Computed values

AgSeF5 (Cc) / HSE06 hybrid DFT / K0 7 GPa
Ca4Po3Te (Pm-3m) / DFT (PBEsol) / formation energy -1.4 eV per atom
Cd6S5Se (C222), neutral V_{Cd} (next to 4 S), 24-atom cell, from the pure elements / r2SCAN+D3(BJ)-ATM / formation enthalpy 4.5 eV
MgNbCo2, thin (110)-oriented layer, about 11 Å thick / DFT-LDA / workfunction 4.5 eV
K2PdF6 (P-3m1), Cu_{Pd}, 1 in 6 / DFT (PBEsol) / substitution energy 1.5 eV
Tl3AsSe2S (Cm) / r2SCAN meta-GGA / electron effective mass m* 0.37 mₑ
LiNbO3 (Pm), F_{O} (2-fold site), 1 in 18 / N12 (remark: doubtful: it includes the strain energy of another functional's geometry) / substitution energy -0.8 eV
K5PdO2I (P4/mmm), Ca substituting for K (14-fold site), 1 in 20 / HSE06 hybrid DFT / substitution energy -0.4 eV
RbKMgH4 (I4mm) / PET-MAD-S 1.6 (machine-learned potential) / K0 22 GPa
KIn5S8 (C2/m), neutral V_{In} (site 3 of 3), 28-atom cell / DFT (PBEsol) (remark: doubtful: the cell, or its vacuum, may be too small for this result) / mean radial shift ⟨Δr⟩ of the defect's first neighbours (negative if inward) 0.270 Å / maximum change in position of a host atom 1.119 Å
SrPd4Bi2 (P42/mnm) / r2SCAN meta-GGA / formation energy -0.5 eV per atom
In3Bi3Se8 (R-3m), Si substituting for Bi, 1 in 6 / BEEF-vdW (remark: doubtful: it includes the strain energy of another functional's geometry) / substitution energy 1.1 eV
YMoN3(100) surface (Ama2), 11.2 Å film / r2SCAN+SOC / ionization energy 4.6 eV
MgZnScAs2 (P3m1) / r2SCAN+D3(BJ) / density of electronic states g(E) within roughly 0.4 eV on either side of the Fermi level 0.439 states/eV per atom
RuIrCu2Al8 (C222), Ga substituting for Al (next to 11 Al, 2 Cu, 1 Ir and 1 Ru), 1 in 24 / r2SCAN meta-GGA / density of electronic states g(E) within roughly 0.4 eV on either side of the Fermi level 0.356 states/eV per atom
CaZrV2O8 (I-4m2) / DD-RSH-CAM / theoretical band gap 5.2 eV
HfSnGe2O8(100) surface (Imm2), 9.8 Å film / DFT-LDA / ionization energy 7.4 eV
RbAgS3(001) surface (C2/c), 14.0 Å film / r2SCAN meta-GGA / surface energy σ 0.1 J/m2
Np(100) surface (P4/nmm), 11.4 Å film / LDA+SOC / workfunction 4.0 eV
Ru2NiGeSi2 (P4/mmm) / MACE-MPA-0 (machine-learned potential) (remark: without LO-TO splitting) / top zone-centre optical mode 319 1/cm
ScNbRuRh(110) surface (F-43m), 11.2 Å film / r2SCAN-L (remark: doubtful: it includes the strain energy of another functional's geometry) / surface energy σ 1.7 J/m2
KCl2(010) surface (C2/m), 4.3 Å film / PET-OMat-S (machine-learned potential) / surface energy σ 0.2 J/m2
TiTa2C2(110) surface (C2/c), 13.3 Å film / HSE06 hybrid DFT / workfunction 3.7 eV
ScVO4 (Cmcm), Hf_{V}, 1 in 6 / DFT (PBEsol) / theoretical largest gap near EF 2.929 eV / theoretical E_LUMO − E_HOMO 0.043 eV; vs experimental value: undoped ScVO4 (I41/amd): optical gap = 3.49 eV (77 K, lowest band of the luminescence excitation spectrum)